First-principles data

PET-OMat-S (machine-learned potential) predicts that Ta2Co3Al (space group P4/mmm) has a volume of 13.3 Å³/atom. PBEsol gives NbHfSrNaO6 (space group F-43m) a formation energy of -3.04 eV/atom. LDA gives manganese aluminum germanide (space group Pmmn) (spins up-down-up-down) (remark: doubtful) a volume of 14.1 Å³/atom. Experimentally, MnAlGe (P4/nmm) has a volume of 15.15 Å³/atom (diffraction). r2SCAN+rVV10 predicts that titanium(IV) selenide (space group R-3m) (+2.4% biaxial strain in the (0001) plane, other dimensions held) has a mean Fermi velocity of 2.832 10⁵ m/s.